How well do first-principles methods describe LiNbO3-type NiPbO3?

### Lattice constant a
| source | value | notes |
|---|---|---|
| PBE+U | 5.44 Å | calculated |
| lab | 5.363 Å | - |

### Lattice constant c
| source | value | notes |
|---|---|---|
| PBE+U | 14.4 Å | calculated |
| lab | 14.09 Å | - |